DFT results

crystal  space group  theory  cell volume per atom [A^3/atom]  measured
CdSnO3  R32, rhombohedral  GGA-PBE  13.5  -
ScBiSb2Te6  Pm, monoclinic  MACE-MPA-0+D3(BJ) (machine-learned potential)  31.6  -
MnNiCo2Pd12  I4/mmm, tetragonal  GGA-PBEsol  13.8  -
bcc Ta  -  r²SCAN  18.2  volume 18.06 Å³/atom (diffraction)
2H-GaP  -  revPBE  21.7  GaP (F-43m): volume 20.24 Å³/atom (diffraction)
SnSi2Ge3  I-4m2  r²SCAN  23.6  -
hcp Ru  P63/mmc, hexagonal  r2SCAN+rVV10  13.4  volume 13.57 Å³/atom (diffraction)
ordered Sn0.5Si0.4Ge0.1  R3m, rhombohedral  GGA-PBEsol  27.1  -
Na3Li2ReO6  C2  GGA-PBEsol  10.8  -
Tl6TaNbSe8  P-43m  MACE-MPA-0 (machine-learned potential)  31.1  -
scheelite-type NaO4I  -  GGA-PBEsol  14.1  volume 14.18 Å³/atom (diffraction)
NaLiBa5CaN2  Amm2  GGA-PBEsol  38.2  -
MnSb4  C2/m, monoclinic  GGA-PBE  27.6  -
KYS2  R-3m, rhombohedral  PET-MAD-S 1.6 (machine-learned potential)  25.9  volume 25.54 Å³/atom (293 K, diffraction)
Si4CSn3  Pmm2, orthorhombic  PET-MAD-S 1.6 (machine-learned potential)  21.9  -
Ga3AlAs3N  Pm, monoclinic  PET-OMAD-S (machine-learned potential)  19.3  -